Simulation summary

At the DFT (LDA) level, BaSrO2 in R-3m (+0.75% shear strain between [0001] and [11-20]) shows a mean nearest-neighbor separation of 2.603 Å, a minimum first-shell coordination distance d$_{min}$ of O of 2.573 Å and a longest O–X distance (X = first-shell neighbor) of 2.712 Å. According to DFT (LDA), orthorhombic GaIn$_{4}$P$_{5}$ in Imm2, No. 44 (uniaxial [001] strain of -3.6%) has a direction-averaged hole mass m$_{h}$ (harmonic mean) of 0.131 m_0. At the DFT (PBEsol) level, orthorhombic Ag$_{4}$Bi in Ccce, No. 68 shows a volume of 20.7 A^3/atom. According to DFT (PBE), InBSeF4 in F-43m (remark: doubtful; without LO-TO splitting) has a highest Γ-point phonon frequency of 1004 cm^-1. At the DFT (LDA) level, trigonal CSi$_{3}$ in P3m1, No. 156 shows a volume of 14.3 A^3/atom. According to PET-OMat-S (machine-learned potential), tetragonal PbS$_{5}$Sn$_{4}$ in I4/mmm, No. 139 has a lowest Γ-point phonon frequency excluding acoustic modes (imaginary reported as negative) of -56.83 cm^-1. At the DFT (PBEsol) level, hcp Sc in P63/mmc shows a volume of 23.6 A^3/atom. When it is measured, the volume is 24.97 Å³/atom (diffraction). According to DFT (PBE), orthorhombic Co$_{2}$HfNbSi$_{2}$ in Pmc2$_{1}$, No. 26 has a volume of 13.9 A^3/atom. According to PET-MAD-S 1.6 (machine-learned potential), HfTiSi4 in Amm2 (-1% uniaxial strain along [001]) has a strain energy per atom of 0.811 meV atom⁻¹ and a uniaxial stress σ (positive in tension) of -1.745 GPa. At the DFT (r2SCAN) level, hexagonal CuSbSr in P6$_{3}$/mmc, No. 194 (biaxially strained by +3% in the (0001) plane, cell otherwise fixed) shows a strain energy per atom of 21.16 meV atom⁻¹ and an average in-plane stress (tensile positive) of 4.133 GPa. At the DFT (r2SCAN) level, orthorhombic TaTi in Cmmm, No. 65 shows a volume of 17.5 A^3/atom. According to DFT (PBE), ReSn₃S₆Se₂ in P3m1, #156 has a density of states within about 0.4 eV of the Fermi energy of 0.280 states/eV per atom. According to RPBE, Cd3TeO6 in P21/c (+1% biaxial strain in the (001) plane) has a calculated minimum direct band gap of 0.601 eV. At the MACE-MPA-0 (machine-learned potential) level, tetragonal N$_{2}$OTi$_{2}$ in I4/mmm, No. 139 shows a volume of 14.5 A^3/atom. According to DFT (PBEsol), Fe2GaO4 in Imma has a volume of 10.3 A^3/atom. According to DFT (LDA), NbSSe in P-6m2 (+0.5% uniaxial strain along [1-100]) (remark: doubtful: the differences between the cells may be largely numerical noise or rounding) has a density of states within about 0.2 eV of the Fermi energy of 0.886 states/eV per atom. According to MACE-MPA-0 (machine-learned potential), rhombohedral AlInMgO$_{4}$ in R3m, No. 160 (-0.8% isotropic strain within the (0001) plane) has a strain energy per atom of 1.281 meV atom⁻¹ and an average in-plane stress (tensile positive) of -2.257 GPa. At the WC level, monoclinic CoIr$_{2}$Ru in C2/m, No. 12 (+1.6% isotropic strain within the (001) plane) shows a density of states within about 0.2 eV of the Fermi energy of 1.187 states/eV per atom, a mean magnitude of the group velocity on the Fermi surface of 4.094 10⁵ m/s, a spin polarization near the Fermi level of -10.44 % and a largest single-site spin moment (m$_{max}$) of 1.273 μ_B. At the DFT (PBE) level, rhombohedral FeNiO$_{6}$Ti$_{2}$ in R3, No. 146 (-2% isotropic strain within the (0001) plane) shows a largest single-site spin moment (m$_{max}$) of 3.655 μ_B, a strain energy per atom of 11.46 meV atom⁻¹ and an average in-plane stress (tensile positive) of -6.257 GPa. At the DFT (PBE) level, tetragonal Ag$_{3}$Cu$_{3}$N$_{2}$ in P-4m2, No. 115 (+1.5% axial strain along [110] at fixed cross-section) shows a mean nearest-neighbor separation of 2.016 Å, a minimum first-shell coordination distance d$_{min}$ of Cu of 1.899 Å and a longest Cu–X distance (X = first-shell neighbor) of 2.062 Å. At the r²SCANh level, triclinic GeS$_{3}$SeSn in P1, No. 1 (uniaxial [001] strain of -1.5%) shows a calculated minimum direct band gap of 2.813 eV. According to DFT (LDA), monoclinic O$_{2}$SnZn in Cm, No. 8 (remark: doubtful) has a direction-averaged hole mass m$_{h}$ (harmonic mean) of 1.698 m_0. According to LAK, monoclinic Al$_{3}$InN$_{4}$ in Cm, No. 8 (uniaxial [010] strain of -1.5%) has a calculated VBM–CBM gap of 3.06 eV. At the r²SCAN+D3(BJ) level, SrHgPBr in Pmm2 (-1% uniaxial strain along [010]) (remark: doubtful) shows an average high-frequency dielectric constant of 7.170 and a static refractive index n(0) averaged over directions of 2.678.